DFT results

[PET-OMat-S (machine-learned potential)] InI [Cmcm]: volume = 39.1 Å³ per atom; vs lab value: volume 37.35 Å³/atom (diffraction)
[HSE06] Cu2CdSiSTe3 [Cm]: volume = 25.8 Å³ per atom
[OFR2] YAgCuIn [F-43m]: volume = 19.1 Å³ per atom
[GFN1-xTB (tight binding)] In4GaN5 [Imm2]: volume = 16.3 Å³ per atom
[MACE-MPA-0+D3(BJ) (machine-learned potential)] Mg2CdZnO4 [Cm], +0.5% (001) biaxial strain: volume = 13.0 Å³ per atom
[SevenNet-0 (machine-learned potential)] CuInAl3GaS8 [R3m]: volume = 18.9 Å³ per atom
[SCAN+rVV10] RhClI2 [C2/m]: volume = 29.5 Å³ per atom
[rVV10] ZnBiI [Cmcm], -1.6% uniaxial strain along [001]: volume = 36.8 Å³ per atom
[PBEsol+D3] BaCaS2 [R-3m]: volume = 26.5 Å³ per atom
[MACE-MPA-0+D3(BJ) (machine-learned potential)] N [P6_3/mmc], at 0.5 gigapascals: volume = 21.4 Å³ per atom
[HSE06] CuHg2GaS4 [I-4]: volume = 22.2 Å³ per atom
[MACE-MPA-0 (machine-learned potential)] In2Al5As4Bi3 [R3m], +1.6% uniaxial deformation along [1-100]: volume = 28.9 Å³ per atom